Measurements on unstrained HfZrSi2O8 (alloy, I41/amd) find a highest zone-centre phonon of 1014 cm⁻¹ (Raman spectroscopy).
Task: estimate the DFT (PBE) result for HfZrSi2O8 (C222) (+0.5% uniaxial strain along [100]) (remark: without LO-TO splitting).
Answer: highest Γ-point phonon frequency 863 cm^-1